We ran HSE06 on Sc2Ni2Si in No. 71 (-2.25% (001) biaxial strain, out-of-plane dimension fixed) and found that its calculated band gap is 0.00 eV.
We ran PBEsol on Cs5RbAu4I2 in No. 12 and found that its calculated band gap is 2.70 eV.
We ran DD-RSH-CAM on CdZn3S2Se2 in Amm2 (on the lattice of MgZn3S2Se2) and found that its calculated band gap is 2.88 eV.
We ran r2SCAN0 on InRhF6 in No. 148 and found that its calculated band gap is 5.36 eV.
We ran HSE06 on RbVCl6 in No. 12 and found that its calculated band gap is 2.07 eV.
When Mg2CdZnO4 in P-4m2 (+2% biaxial strain in the (001) plane) is calculated with LDA, the calculated band gap is 1.43 eV.
We ran evGW@r2SCAN on In4AlPAs4 in Imm2 (at 3 GPa) and found that its calculated band gap is 1.29 eV.
When Na3HF2 in Immm (+0.8% uniaxial strain along [001]) is calculated with N12-SX, the calculated band gap is 5.94 eV.
When AuCoO2 in R-3m is calculated with r2SCAN, the calculated band gap is 0.57 eV.
We ran rSCAN on InAl4P3As2 in Imm2 and found that its calculated band gap is 1.83 eV.
We ran HSE06 on NaBa2TaO5 in Immm and found that its calculated band gap is 4.40 eV.
When YMn2O6 in No. 162 is calculated with optB88-vdW, the calculated band gap is 0.00 eV.
When MnAu5 in P-62m is calculated with HSE06, the calculated band gap is 0.00 eV.
We ran LDA on CsNaC2 in No. 59 and found that its calculated band gap is 3.28 eV.
When K4TeSe in No. 123 (in the unit cell of Rb4TeSe) is calculated with r2SCAN+rVV10, the calculated band gap is 2.12 eV.
We ran HSE06 on In4SbPBi2 in No. 82 and found that its calculated band gap is 0.00 eV.
We ran GW (G₀W₀@r2SCAN) on GaAl2N3 in No. 71 (+1.5% (010) biaxial strain) and found that its calculated band gap is 4.20 eV. When GaAl2N3 (alloy, P63mc) is measured, the band gap is 4.87 eV (film, optical transmittance and reflectance).
When Ti2CB in No. 164 is calculated with LDA, the calculated band gap is 0.00 eV.
When CsRb5OTe2 in Cm is calculated with HSE06, the calculated band gap is 2.47 eV.
When WTiMo2Te8 in Pmm2 (at 1.5 GPa) is calculated with HSE03+SOC, the calculated band gap is 0.00 eV.
We ran PBEsol on Sr2PbSiCl2 in C2/c (remark: doubtful: it relaxed to a cell whose proportions differ from the given one's by over 8%) and found that its calculated band gap is 0.00 eV.
We ran BLYP on D022 VNi3 in No. 139 and found that its calculated band gap is 0.00 eV.
We ran WC on w-BN in P63mc (+3.38% shear strain between [1-100] and [11-20]) and found that its calculated band gap is 4.90 eV. Experiment gives unstrained BN (h-BN, P63/mmc) a band gap of 6.1 eV.
We ran r2SCAN0 on HgHfCl6 in R-3 and found that its calculated band gap is 4.46 eV.
We ran r2SCAN on NbS in P-6m2 (-2% biaxial strain in the (10-10) plane) and found that its calculated band gap is 0.00 eV.
When CdZnSe2 in No. 160 (+2% (0001) biaxial strain, out-of-plane dimension fixed) is calculated with GLLB-SC, the calculated band gap is 1.44 eV. As measured, unstrained CdZnSe2 (alloy, F-43m) has a band gap of 2.1 eV (experimental value quoted from Adachi's 2009 compilation).
When SrBiO3 in No. 146 is calculated with DSH, the calculated band gap is 4.20 eV.
We ran PBEsol on Ir2Au in No. 139 and found that its calculated band gap is 0.00 eV.
We ran WC on MgPb5SSe5 in No. 10 (+1.5% (001) biaxial strain) and found that its calculated band gap is 0.34 eV.
We ran PBEsol+SOC on Ni10SnGe in C2/m and found that its calculated band gap is 0.00 eV.
When L12 Pt3Ga is calculated with HSE06, the calculated band gap is 0.00 eV.
When Au3Cu in Pm-3m (-2% biaxial strain in the (110) plane) is calculated with WC, the calculated band gap is 0.00 eV. As measured, unstrained Au3Cu (ordered L1_2, Pm-3m) has a band gap of 0 eV (metallic, no gap).